Formula, Symmetry, Case, Theory, Remark, Result, experimental value
scandium iridium palladium silicide (Sc2IrPd3Si4), P-4m2, "neutral V_{Si} (site 2 of 3), supercell size: 40 atoms", r2SCAN+SOC, -, D(E) averaged from about 0.4 eV below to about 0.4 eV above E_F 0.428 states/eV per atom, -
TaMoC2, P3, "Nb substituting for Ta (site 1 of 3), 1 in 9", WC, -, D(E) averaged from about 0.4 eV below to about 0.4 eV above E_F 0.321 states/eV per atom, -
γ-MoC, -, "Mg_{Mo}, sublattice concentration 1/18", HSE06 hybrid DFT, -, substitution energy 4.13 eV, -
scandium gallium aluminum nitride (ScGa3Al3N7), Cm, "C_{N} (site 3 of 7), sublattice concentration 1/21", r2SCAN meta-GGA, -, substitution energy 4.41 eV, -
intermetallic MoCo5Pt6, Immm, "(001)-oriented surface, 17.0 Å slab", DFT (PBEsol), -, D(E) averaged from about 0.2 eV below to about 0.2 eV above E_F 1.206 states/eV per atom; spin polarization ratio near the Fermi energy -58.59 %; largest local magnetic moment (spin contribution) 1.897 μB, -
intermetallic Ta2Co3Cu3, Cm, -, PET-OMat-S (machine-learned potential), -, Voigt–Reuss–Hill shear modulus 77.35 GPa; E_VRH 205.2 GPa; Poisson's ratio from the Hill-averaged bulk and shear moduli 0.327; longitudinal acoustic velocity (polycrystalline average) 5.017 km s⁻¹; transverse sound velocity v_t of the polycrystalline aggregate 2.546 km s⁻¹; θ_D^el 364.3 K, -
uranium antimonide (USb2), P4/nmm, -, rVV10, -, D(E) averaged from about 0.4 eV below to about 0.4 eV above E_F 1.930 states/eV per atom; largest local magnetic moment (spin contribution) 1.782 μB, "ordered moment 1.9 μB (for U, at a low temperature, by neutron diffraction, on a single crystal)"
scandium nickel silicide (Sc2Ni3Si), P6_3/mmc, "(10-10)-oriented surface, 8.6 Å slab", DFT (PBEsol), -, D(E) averaged from about 0.2 eV below to about 0.2 eV above E_F 0.811 states/eV per atom, -
intermetallic V3Ag2, Fmmm, -, r2SCAN meta-GGA, -, D(E) averaged from about 0.4 eV below to about 0.4 eV above E_F 0.788 states/eV per atom, -
strontium zinc aluminum silicide (SrZn2AlSi), I4mm, "(100)-oriented surface, 6.4 Å slab", SG4, -, electron work function 3.59 eV, -
Ta3Mo4, R-3m, "(0001) surface, 6.5 Å film", SCAN+rVV10, doubtful: it includes the strain energy of another functional's geometry, γ_surf 3.92 J/m^2, -
chromium manganese iridium silicide (CrMnIrSi), -, "slab cut parallel to the (110) plane, approximately 8 Å thick, with V on the outermost Cr sites", DFT (PBEsol), doubtful, ⟨d_NN⟩ 2.477 Å; thickness excluding van der Waals radii 6.411 Å; shortest interatomic distance between a substituted site and the remainder of the film 2.484 Å, -
yttrium palladium silicide (YPd2Si2), I4/mmm, "(100)-oriented surface, 8.2 Å slab", r2SCAN+SOC, -, γ_surf 1.68 J/m^2, -
NbNi2Al, P4/mmm, "(110) surface, 17.6 Å film", DFT (PBEsol), -, calculated E_gap 0.00 eV, "bulk NbNi2Al (Fm-3m): band gap 0 eV (a metal, no gap)"
α-GeTe, -, "Au_{Ge}, sublattice concentration 1/16", r2SCAN meta-GGA, -, unit cell dimension a 4.173 Å; c lattice constant 11.10 Å; mean dopant–neighbour distance over the 6 closest atoms 3.191 Å; relative change in mean atomic volume -0.630 %, -
intermetallic LaGa3Al, I4mm, "neutral La_{Al}, supercell size: 25 atoms", DFT (PBEsol), -, D(E) averaged from about 0.4 eV below to about 0.4 eV above E_F 0.473 states/eV per atom, -
cesium vanadium chloride (CsVCl6), C2/m, "(010)-oriented surface, 10.3 Å slab", DFT (PBEsol), -, conduction band minimum below the vacuum level 6.19 eV, -
intermetallic Y5CuGa4, P4/mmm, -, DFT (PBEsol), -, D(E) averaged from about 0.2 eV below to about 0.2 eV above E_F 0.624 states/eV per atom, -
manganese germanide (Mn3Ge), P6_3/mmc, "(10-11)-oriented surface, 15.0 Å slab", PET-OMat-S (machine-learned potential), -, γ_surf 1.93 J/m^2, -
fluorite-type UN2, -, "(111)-oriented surface, 12.1 Å slab", DFT (PBEsol), -, calculated E_gap 0.80 eV, -
Al2Co2Ni2CuAg, Cmmm, -, HSE03, -, D(E) averaged from about 0.4 eV below to about 0.4 eV above E_F 0.346 states/eV per atom; spin polarization ratio near the Fermi energy -5.81 %; largest local magnetic moment (spin contribution) 1.930 μB, -
BaPd2S4, P21/m, "Se substituting for S (next to 1 S), 1 in 32", r2SCANh, -, calculated width of the largest electronic gap close to E_F 1.709 eV; calculated gap between the highest occupied and lowest unoccupied levels 1.709 eV, -
intermetallic Ta2AuAl, -, "slab cut parallel to the (110) plane, approximately 8 Å thick, with Sn on the outermost Al sites", WC, -, electron work function 4.49 eV, -
intermetallic La3Ru, Pnma, "Au_{Ru}, sublattice concentration 1/8", optB86b-vdW, -, D(E) averaged from about 0.4 eV below to about 0.4 eV above E_F 1.200 states/eV per atom, -